K8ThMo6O24 (P-1): calculated and measured properties

### Volume
| source | value | notes |
|---|---|---|
| r2SCAN meta-GGA | 16.7 Å³/atom | calculated |
| measured | 16.64 Å³/atom | 293 K, diffraction |